| formula | space group | case | theory | remark | result | experiment |
|---|---|---|---|---|---|---|
| monoclinic W$_{24}$N$_{47}$Cl | C2, no. 5 | (11-1)-oriented surface | r2SCAN | may be polar | surface energy per unit area 1.54 J m⁻² | - |
| trigonal SnMgCa$_{3}$Te$_{5}$ | P3m1, no. 156 | - | r2SCAN | - | net spin moment 0.00 μB per atom | - |
| Cs2SiTe3 | P42/m | - | r2SCAN+rVV10 | - | cell volume per atom 46.6 Å³/atom | - |
| CsGaSe3 | R-3 | - | HSE06 | - | calculated energy gap 2.65 eV | CsGaSe3 (P21/c): optical gap = 2.17 eV (at an unstated temperature, by diffuse reflectance, on a powder) |